We ran PET-MAD-S 1.6+D3(BJ) (machine-learned potential) on Au4S4I3Br (P1) and found that its GH is 12.30 GPa, its Hill-averaged Young's modulus is 31.22 GPa, its highest Gamma-point phonon wavenumber of the calculated cell is 405.6 cm⁻¹, its energy relative to the composition-weighted average of AuSBr and AuSI in their P-1 forms is 0.267 meV atom⁻¹, its VRH Poisson's ratio is 0.269 and its polycrystalline P-wave velocity is 2.389 km s⁻¹.
When MgTlBiCl6 (P312, No. 149) (-1.2% isotropic strain within the (11-20) plane) is calculated with r²SCAN+rVV10+SOC, the mean atomic volume is 30 Å³ per atom.
We ran r2SCAN meta-GGA on GeCu3 (P6_3/mmc, No. 194) and found that its heat of formation is 0.0 eV/atom.
When FeRhPt4 (Amm2, No. 38) is calculated with MACE-MPA-0 (machine-learned potential), the heat of formation is -0.1 eV/atom.
We ran PET-MAD-S 1.6 (machine-learned potential) on TaRh2Zn (P4/mmm, No. 123) and found that its bulk modulus B0 is 194 GPa.
When ordered Hf0.5Ti0.5MoSi2 (Pm, No. 6) is calculated with DFT (PBEsol), the heat of formation is -0.6 eV/atom.
We ran SCAN on thallium indium disulfide (R3m, No. 160) and found that its mean atomic volume is 24 Å³ per atom. In experiments on TlInS2 (P63/mmc), the volume is 23.43 Å³/atom (diffraction).
When Mg2SnGeP4 (I-4) is calculated with HSE06 hybrid DFT (remark: doubtful: it includes the strain energy of another functional's geometry), the energy relative to the composition-weighted average of MgGeP2 and MgSnP2 in their I-42d forms is 4.226 meV atom⁻¹.
We ran HSE06 hybrid DFT on wolframite-type indium tantalate ((001) plane strained biaxially by +1%, remaining dimensions unchanged) and found that its calculated E_gap is 5.2 eV.
When TiRh2Al3 (P4/mmm, No. 123) ((001) plane strained biaxially by +1.5%, remaining dimensions unchanged) is calculated with r²SCAN+rVV10, the D(E) averaged from about 0.2 eV below to about 0.2 eV above EF is 0.384 states/eV per atom, the E_strained − E_unstrained is 7.558 meV atom⁻¹ and the average in-plane stress (tensile positive) is 5.601 GPa.
We ran DFT (PBEsol) on HfTi2SnC4 (P3m1, No. 156) (remark: doubtful: two programs disagree under PBEsol) and found that its hole effective mass (harmonic mean over directions) is 0.471 m_e.
When Rh2PtInB (P4/mmm, No. 123) is calculated with MACE-MPA-0 (machine-learned potential), the heat of formation is -0.4 eV/atom.
We ran r²SCAN-L on NiAu2Sn2 (P-6m2, No. 187) and found that its D(E) averaged from about 0.2 eV below to about 0.2 eV above EF is 0.390 states/eV per atom.
We ran HSE06 hybrid DFT on VMn2 (I4/mmm, No. 139) and found that its mean atomic volume is 11 Å³ per atom.
We ran r2SCAN meta-GGA on ordered Mg1.5Hg0.5MnS3 (P3m1, No. 156) (remark: not the ground state) and found that its mean atomic volume is 23 Å³ per atom.
When Pb2CdS2Se (P-3m1) (at 3 GPa) is calculated with HSE12s, the calculated lowest direct bandgap is 1.192 eV.
We ran MACE-MPA-0 (machine-learned potential) on ZnInAsSe (R3m) (+1% biaxial strain in the (0001) plane) and found that its E_strained − E_unstrained is 1.769 meV atom⁻¹ and its average in-plane stress (tensile positive) is 1.041 GPa.
When Sr2Fe3O5 (Cmmm, No. 65) is calculated with DFT (PBEsol) (remark: doubtful), the GH is 62.15 GPa, the Hill-averaged Young's modulus is 154.0 GPa, the VRH Poisson's ratio is 0.239, the polycrystalline P-wave velocity is 5.730 km s⁻¹, the transverse sound velocity vt of the polycrystalline aggregate is 3.355 km s⁻¹ and the θD from elastic constants is 474.5 K.
We ran WC on LaCoZn (P-6m2) and found that its mean atomic volume is 20 Å³ per atom.
We ran HSE06 hybrid DFT on Sc2TiN (Immm, No. 71) and found that its minimum optical phonon frequency ω_min at the Γ point (imaginary modes negative) is 217.3 cm⁻¹.
We ran r2SCAN meta-GGA on ZnSnAsSb (Cc) (remark: without LO-TO splitting) and found that its maximum zone-center phonon frequency (no LO-TO splitting) is 230 cm⁻¹.
We ran SevenNet-0+D3(BJ) (machine-learned potential) on CdZn3GeO6 (R3m, No. 160) (cell parameters taken from CdZn3SnO6) (remark: without LO-TO splitting) and found that its maximum zone-center phonon frequency (no LO-TO splitting) is 575 cm⁻¹.
When Y2Ni2Ga (Immm, No. 71) is calculated with DFT-LDA, the mean atomic volume is 17 Å³ per atom.
We ran DFT (PBEsol) on TiNbMoCu (F-43m, No. 216) (-1% isotropic strain within the (001) plane) (remark: without LO-TO splitting) and found that its maximum zone-center phonon frequency (no LO-TO splitting) is 240 cm⁻¹.
We ran vdW-DF3-opt2 on wurtzite cadmium sulfide (P6_3mc, No. 186) (uniaxial strain ∥ [1-100]: -0.5%) and found that its calculated lowest direct bandgap is 0.967 eV. Measurements on unstrained CdS (P63mc) find a band gap of 2.4 eV (295 K).
When CaTi2O4-type magnesium aluminate (uniaxial strain ∥ [001]: +1%) is calculated with r2SCAN meta-GGA, the calculated lowest direct bandgap is 6.073 eV.
We ran DFT (PBEsol) on Mg4Nb2Pd3Au3 (I4/mmm) and found that its mean atomic volume is 16 Å³ per atom.
When HfV3Pt4 (I4mm) is calculated with r2SCAN meta-GGA, the D(E) averaged from about 0.4 eV below to about 0.4 eV above EF is 0.786 states/eV per atom and the highest Gamma-point phonon wavenumber of the calculated cell is 263.6 cm⁻¹.
When BeZnS2 (R3m, No. 160) (-1.6% isotropic strain within the (0001) plane) is calculated with r2SCAN meta-GGA, the E_strained − E_unstrained is 5.397 meV atom⁻¹ and the average in-plane stress (tensile positive) is -3.050 GPa.
We ran N12 on CaZrSi2O7 (C2, No. 5) (remark: doubtful: it includes the strain energy of another functional's geometry) and found that its heat of formation is -3.1 eV/atom.
We ran DFT (PBEsol) on Ru2NiCu (R-3m, No. 166) and found that its D(E) averaged from about 0.2 eV below to about 0.2 eV above EF is 1.242 states/eV per atom, its mean Fermi velocity ⟨vF⟩ is 3.236 10⁵ m/s, its GH is 113.6 GPa, its Hill-averaged Young's modulus is 298.0 GPa, its elastic stiffness c11 is 453.9 GPa and its elastic stiffness c12 is 218.6 GPa.
When antiperovskite Sr3NSb (Pm-3m) is calculated with r2SCAN meta-GGA, the lattice parameter along the a axis is 5.195 Å, the theoretical density is 4.722 g/cm³, the ⟨dNN⟩ is 2.812 Å, the d_min(Sb–first shell) is 3.673 Å and the maximum first-shell bond length around antimony is 3.673 Å. Experiment gives Sr3NSb (Pm-3m) a = 5.173 Å (cubic antiperovskite).